DFT results

Crystal, observed, Method, Volume per atom [Å^3/atom]
thorium brannerite (ThTi2O6), volume 12.86 Å³/atom (diffraction), r2SCAN+D4, 12.8